| Compound | Symmetry | Case | Theory | Remark | Result | experiment |
|---|---|---|---|---|---|---|
| GdInO3 (gadolinium indate) | P63cm, no. 185 | O-site F (FO) (site 4 of 4), sublattice concentration 1/18 | r2SCAN meta-GGA | - | theoretical largest energy gap near the Fermi level 2.038 eV; theoretical ε(lowest unoccupied) − ε(highest occupied) 0.000 eV | - |
| Sc3In2Al3N8 | R3m, no. 160 | - | HSE06 hybrid DFT | - | theoretical largest energy gap near the Fermi level 1.943 eV; theoretical ε(lowest unoccupied) − ε(highest occupied) 1.943 eV | - |
| MgCd6ZnSe8 | I-4m2, no. 119 | neutral O at an interstitial site (O_i), 32-atom supercell | vdW-DF3-opt1 | - | theoretical largest energy gap near the Fermi level 0.555 eV; theoretical ε(lowest unoccupied) − ε(highest occupied) 0.555 eV | - |
| WMoS3Se | - | W-site vanadium in a sheet, sublattice concentration 1/6 | HSE06 hybrid DFT | - | theoretical largest energy gap near the Fermi level 1.981 eV; theoretical ε(lowest unoccupied) − ε(highest occupied) 0.000 eV | - |
| In8PoS7Se4 | P1, no. 1 | pair arrangement: intermediate | HSE06 hybrid DFT | - | theoretical largest energy gap near the Fermi level 2.218 eV; theoretical ε(lowest unoccupied) − ε(highest occupied) 2.218 eV; pair interaction energy E_int (negative values indicate attraction) 0.018 eV | - |
| BeP2 (beryllium diphosphide) | C2/c, no. 15 | P-site Cl (ClP) (site 1 of 5), sublattice concentration 1/48 | HSE06 hybrid DFT | doubtful: a hybrid seldom loses a moment, so this one has probably kept a false state from its start | theoretical largest energy gap near the Fermi level 0.874 eV; theoretical ε(lowest unoccupied) − ε(highest occupied) 0.874 eV; cell spin magnetic moment 0.000 μB; largest on-site spin moment 0.000 μB | - |
| CuCrO2 | C2/m | - | M06-2X | - | theoretical largest energy gap near the Fermi level 6.635 eV; theoretical ε(lowest unoccupied) − ε(highest occupied) 6.635 eV; largest on-site spin moment 2.921 μB | CuCrO2 (R-3m): band gap = 3.2 eV, ordered moment = 2.8 μB (for Cr, give or take 0.2, the largest moment of an elliptical helix, at 5 K, by neutron diffraction, on a single crystal) |
| α-CaB2H8 | Fddd, no. 70 | neutral H monovacancy (VH) (site 1 of 2), 44-atom supercell | DFT-LDA | - | theoretical largest energy gap near the Fermi level 2.586 eV; theoretical ε(lowest unoccupied) − ε(highest occupied) 0.831 eV | - |
| Sn3Ge5Se2Te6 | Cm | neutral Se vacancy (next to 3 Ge and 3 Sn), 48-atom cell | M06-SX | - | theoretical largest energy gap near the Fermi level 0.306 eV; theoretical ε(lowest unoccupied) − ε(highest occupied) 0.306 eV | - |
| Cd5HgSeTe5 | P3m1, no. 156 | - | HSE06 hybrid DFT | - | theoretical largest energy gap near the Fermi level 0.890 eV; theoretical ε(lowest unoccupied) − ε(highest occupied) 0.890 eV | - |
| Al8NP7 | P-4m2, no. 115 | neutral O at an interstitial site (O_i), 64-atom supercell | DFT-LDA | - | theoretical largest energy gap near the Fermi level 0.914 eV; theoretical ε(lowest unoccupied) − ε(highest occupied) 0.914 eV | - |
| SnSi5 | P1, no. 1 | Si-site Ge (GeSi) (site 8 of 10), sublattice concentration 1/30 | HSE06 hybrid DFT | - | theoretical largest energy gap near the Fermi level 0.715 eV; theoretical ε(lowest unoccupied) − ε(highest occupied) 0.715 eV | - |